compound, space group, system, theory, remark, result, measured
Nd2CoO4, I4/mmm, -, HSE06, -, maximum local spin moment 2.888 μB, -
NaNi2BiF8, I422, -, PBE+U, -, maximum local spin moment 1.840 μB, -
V4S2Te3Se3, Pm, -, HISS, -, maximum local spin moment 1.860 μB, -
MgAg2MnO4, P2/m, -, mBJ, -, maximum local spin moment 2.588 μB, -
hexagonal CsNiF3, P63/mmc, spins alternating (0001) planes, PBEsol+SOC, -, maximum local spin moment 1.638 μB; maximum absolute local orbital moment 0.143 μB, "CsNiF3 (P63/mmc): ordered moment = 2.26 μB (for Ni, neutron diffraction)"
RbCrS2O8, P-3, +1.2% shear strain between [0001] and [1-100], GGA-PBEsol, -, maximum local spin moment 2.766 μB; total energy per atom referenced to zero strain 0.135 meV per atom; shear stress 0.266 GPa, -
MgCo2F6, P-31m, -, HSE06, -, maximum local spin moment 2.768 μB, -
RbCuAlF6, P312, -, HSE06, -, maximum local spin moment 0.784 μB, -
Li4IrO4, I4/m, -, LDA, not the ground state, maximum local spin moment 1.550 μB, -
Zn2GeVAs4, I-42m, -, HSE06, not the ground state, maximum local spin moment 1.310 μB, -
CrSnO2, P6_3/mmc, parallel (FM) spin order, LDA, -, maximum local spin moment 2.787 μB, -
BaLa2MnS5, I4/mcm, antiferromagnetic order between adjacent (101) planes, vdW-DF-C09, -, maximum local spin moment 4.143 μB, "BaLa2MnS5 (I4/mcm): ordered moment = 4.21 μB (for Mn, 7 K, powder neutron diffraction)"
MnC18N5H16O4, P-1, -, RS-DDH, -, maximum local spin moment 3.441 μB, -
MnRhCl6, C2, up-up-down magnetic order, LDA, -, maximum local spin moment 3.645 μB; energy relative to the ferromagnetically initialized state 2.801 meV per Mn atom, -
VSn4Te10, P-3m1, uniaxial [11-20] strain of -3%, HISS, -, maximum local spin moment 2.277 μB, -
HMnOI, Pmc2_1, -3% biaxial strain parallel to (010), HSE06, -, maximum local spin moment 4.571 μB, -
RbRh3O6, C2/m, fixed RbCo3O6 cell, LDA, -, maximum local spin moment 0.337 μB, -
MnAl2Ge, Cmcm, antiferromagnetic order between adjacent (100) planes, GGA-PBEsol, -, maximum local spin moment 0.964 μB; energy referenced to the solution from a ferromagnetic initial guess -14.22 meV per Mn atom, -
YUO4, P4/mmm, -, MGGAC, -, maximum local spin moment 1.140 μB, -
FeTeCl7, P1, 2 GPa, r²SCAN, -, maximum local spin moment 3.853 μB, -
Rb2VF4, I4/mmm, up-up-down magnetic order, PBEsol+U, -, maximum local spin moment 2.227 μB; energy with respect to the calculation started from parallel spins -17.18 meV per V atom, -
SnZrVS6, P3m1, -, rev-vdW-DF2, -, maximum local spin moment 1.141 μB, -
MnGe4S5, I4, spins ferromagnetic, optB88-vdW, -, maximum local spin moment 4.371 μB, -
CsVAs2O7, C2, +4.5% biaxial strain parallel to (010), HSE06, -, maximum local spin moment 1.878 μB, -